Computed values

Calculations on PtOS (No. 156) with LDA yield a volume of 13.3 Å³/atom.

With PBE, we obtain for W2Se3Te (Imm2) (remark: doubtful) a mean electron mass of 0.47 m_e.

As measured, unstrained Sr3Al2Sn2 (Immm) has a volume of 31.21 Å³/atom (diffraction). Calculations on Sr3Al2Sn2 (Immm) (+3% biaxial strain in the (001) plane) with PBEsol yield a volume of 32.3 Å³/atom.

Calculations on AuCu2Zr (No. 225) with MACE-MPA-0 (machine-learned potential) yield a shear modulus (Hill average) of 41.63 GPa, a Young's modulus (Hill average) of 113.4 GPa, an elastic constant C11 of 151.5 GPa, an elastic constant C12 of 130.4 GPa, an elastic constant C44 of 94.05 GPa and a Poisson's ratio (Hill average) of 0.362.

With PET-OMAD-S (machine-learned potential), we obtain for Al4PAs2Sb (Cm) (remark: without LO-TO splitting) a top optical phonon of 402 cm-1.

With SevenNet-0 (machine-learned potential), we obtain for Ta2CN (P-6m2) (-1.2% uniaxial strain along [0001]) a lowest optical phonon at the zone centre (negative if imaginary) of 88.81 cm⁻¹.

Calculations on Co7GeSi (P3m1) with WC yield a density of states within about 0.2 eV of the Fermi level of 1.165 states/eV per atom, a spin polarisation near the Fermi level of -60.08 % and a largest spin moment on one atom of 1.569 μB.

Calculations on SnSi5C6 (No. 156) with HSE06@PBE yield a computed band gap of 1.55 eV.

Calculations on ZnB4Sn (No. 47) (at 4 GPa) with PBEsol yield a density of states within about 0.2 eV of the Fermi level of 0.197 states/eV per atom.

Calculations on SnSi3C2Ge2 (No. 8) (+1% uniaxial strain along [001]) with PBE yield a computed band gap of 0.00 eV.

Calculations on zinc-blende SiGe (F-43m) with Tersoff (force field) yield a volume of 21.3 Å³/atom.

With PBEsol, we obtain for a sheet of Sb2SeTe2 a mean electron mass of 0.10 m_e.

Calculations on Pb3PtP2 (No. 1) with PET-OMat-S (machine-learned potential) yield an energy of formation of -0.01 eV/atom.

With PBE, we obtain for NaYSeTe (R3m) (on the lattice of NaBiSeTe) a computed band gap of 1.48 eV.

Calculations on 1T-NbSe2 (-3% biaxial strain in the (0001) plane) with rev-vdW-DF2 yield a lowest optical phonon at the zone centre (negative if imaginary) of 145.9 cm⁻¹.

Calculations on NbSiAs (No. 129) with PBE yield a lowest optical phonon at the zone centre (negative if imaginary) of 103.1 cm⁻¹.

With PET-OMat-S (machine-learned potential), we obtain for Nb3Hf3CN5 (No. 156) a shear modulus (Hill average) of 133.0 GPa, a Young's modulus (Hill average) of 341.4 GPa, an elastic constant C11 of 433.1 GPa, an elastic constant C12 of 161.2 GPa, an elastic constant C13 of 196.2 GPa and an elastic constant C33 of 387.2 GPa.

With PBE, we obtain for Al2NiCo (No. 123) a net moment of 0.14 μB/atom.

With rigid-ion Morse (force field), we obtain for Ba3Zr2O7 (I4/mmm) (+4.5% shear strain between [110] and [001]) an energy relative to the unstrained cell of 4.035 meV/atom and a shear stress of 1.811 GPa.

Calculations on NiPdPt2Ge4 (No. 6) (at 1.5 GPa) with PBE yield a volume of 15.8 Å³/atom.

Calculations on VWS3Se (No. 156) with vdW-DF-cx yield a net moment of 0.11 μB/atom.

Calculations on D022 Al3Ti with PW91 yield a lowest optical phonon at the zone centre (negative if imaginary) of 192.3 cm⁻¹.

With PBEsol, we obtain for NbLi7O6 (No. 146) a hole mass (harmonic mean over directions) of 1.183 m_e.

With PBEsol, we obtain for a two-dimensional (2D) nanosheet of HfSeTe a work function of 4.81 eV.

Calculations on Ta2LiKS6 (No. 146) with PBEsol yield a volume of 20.6 Å³/atom.

With WC, we obtain for AlBiO3 (No. 99) an energy of formation of -2.15 eV/atom.

Calculations on PdCoFe2 (No. 65) with PBEsol yield an energy of formation of 0.05 eV/atom.

With PET-OMat-S (machine-learned potential), we obtain for PbSi5C5Sn (No. 143) a lowest optical phonon at the zone centre (negative if imaginary) of 103.5 cm⁻¹.

Calculations on Be3HgS3Se (No. 156) with PBE yield a volume of 17.7 Å³/atom.

Calculations on Al5Nb (No. 182) (+1.6% uniaxial strain along [0001]) with r2SCAN (remark: without LO-TO splitting) yield a top optical phonon of 360 cm-1.

Calculations on cubic MoLiCsO4 with PBE+U yield a volume of 22.1 Å³/atom.

When unstrained Ba2ZrTiO6 (alloy, Pm-3m) is measured, the band gap is 3.3 eV (diffuse reflectance). With PBEsol, we obtain for Ba2ZrTiO6 (P4/mmm) (+1.2% shear strain between [100] and [001]) a computed band gap of 1.84 eV.